1. Ta2Pd4AgHg2 (C2/m): PET-OMAD-S (machine-learned potential) energy of formation -0.2 eV per atom
2. Ca5Pt2 (C2/c), (001) surface, 11.2 Å film: r²SCAN mean distance to the nearest neighbour 2.862 Å, distance between the film's outermost nuclei 10.10 Å, shortest distance between two atoms 2.721 Å
3. LiBaBi (P4/nmm), (100) surface, 7.5 Å film: WC electron affinity 1.8 eV
4. Mg₅ZnGa₄ (P4/mmm), (110) facet, 4.7-Å-thick slab: r²SCAN surface energy 0.7 J/m²
5. WC-type ZrSe, (112̄0) facet, 5.3-Å-thick slab: LDA work function 4.0 eV
6. CsLiTeCl6 (P312): r²SCAN elastic constant C44 5.40 GPa, Poisson's ratio (Hill average) 0.343, longitudinal speed of sound in a polycrystal 2.821 km/s, transverse speed of sound in a polycrystal 1.379 km/s, elastic Debye temperature 143.6 K
7. V₃C (Pmmn): LDA density of states within about 0.2 eV of the Fermi level 0.622 states/eV per atom
8. ScFeC₂ (P4/nmm), (100) facet, 6.6-Å-thick slab: PBEsol net moment 0.3 μB per atom
9. Ir₅Rh₄Co (P4/mmm), (101) facet, 10.6-Å-thick slab: PBEsol mean distance to the nearest neighbour 2.576 Å, distance between the film's outermost nuclei 9.809 Å, shortest distance between two atoms 2.484 Å
10. TbNiSb2 (P4/nmm), (100) surface, 4.3 Å film: PBEsol+SOC surface energy 1.0 J/m²
11. dititanium carbide (I4₁/amd), Sn incorporated on the Ti sublattice, 1 out of 16: TM (remark: doubtful: it includes the strain energy of another functional's geometry) substitution energy 2.1 eV
12. WMo₂S₃Te₃ (Cm), nanosheet, 1L: r2SCAN+D3(BJ) (remark: doubtful) ionization potential 6.0 eV
13. Ba₂Mg₆Sn₃ (P6̄2m), (101̄0) facet, 7.6-Å-thick slab: PBEsol calculated band gap 0.0 eV
14. CaZn₂AlSi (Imm2), (100) facet, 12.0-Å-thick slab: r2SCAN+D3(BJ) density of states within about 0.2 eV of the Fermi level 0.332 states/eV per atom
15. IrAl₃ (Pnma), (010) facet, 11.5-Å-thick slab: sX-LDA density of states within about 0.2 eV of the Fermi level 0.339 states/eV per atom
16. Au₅AgZn₄ (P4/mmm): r²SCAN lattice constant a 3.061 Å, lattice constant c 17.05 Å
17. Pb2HgS3 (C2/m), (100) surface, 6.0 Å film: HSE06 calculated smallest direct gap 0.786 eV
18. HgZn₅SeTe₅ (Cm), neutral native Se interstitial, simulation box of 36 atoms: r²SCAN largest shift of a host atom 1.244 Å
19. HfCr₃ (C2/m): PBEsol density of states within about 0.4 eV of the Fermi level 0.810 states/eV per atom
20. CrSb₃SeS₇ (R3m): vdW-DF-C09 (remark: doubtful: it includes the strain energy of another functional's geometry) energy of mixing from CrSb3S8 and CrSb3Se8 in the R-3m structure 1.581 meV/atom
21. ThTlAuSe3 (Cmcm): PBEsol lattice constant a 4.183 Å, lattice constant b 14.29 Å, lattice constant c 10.74 Å, density 9.009 g/cm³, mean distance to the nearest neighbour 2.771 Å, mean distance from Se to its 3 nearest neighbours 2.789 Å
22. ZrNCl, sheet: r2SCAN+rVV10 electron affinity 4.5 eV
23. dicopper tin trisulfide (Imm2), (010) facet, 11.4-Å-thick slab: HSE06 calculated smallest direct gap 0.848 eV
24. ScPd₅Ag₂ (I4/mmm), (100) facet, 8.0-Å-thick slab: HSE06 density of states within about 0.2 eV of the Fermi level 0.279 states/eV per atom
25. TiBrCl (Cm): HSE06+D3 volume 21 Å³ per atom
26. YZnAsO (R3̄m), (112̄0) facet, 7.8-Å-thick slab: HISS calculated smallest direct gap 2.096 eV [experiment: bulk YZnAsO (P4/nmm): band gap = 1.9 eV (optical)]
27. CaAgAl₃ (I4mm): PET-MAD-S 1.6 (machine-learned potential) volume 21 Å³ per atom
28. GdAgCu4 (F-43m): r²SCAN density of states within about 0.4 eV of the Fermi level 0.462 states/eV per atom, spin polarisation near the Fermi level -7.80 %, largest spin moment on one atom 7.137 μB
29. Sc₂PAs (R3̄m), neutral As vacancy, simulation box of 28 atoms: r²SCAN density of states within about 0.4 eV of the Fermi level 0.241 states/eV per atom
30. Au₃InAl (P2₁/m), (100) facet, 10.8-Å-thick slab: PBEsol calculated band gap 0.0 eV
31. La₂BiO₂ (I4/mmm), Sr incorporated on the Bi sublattice, 1 out of 5: PBEsol density of states within about 0.4 eV of the Fermi level 0.114 states/eV per atom
32. zinc-blende ZnS, Te incorporated on the S sublattice, 1 out of 16: SCAN (remark: doubtful: it includes the strain energy of another functional's geometry) substitution energy 1.4 eV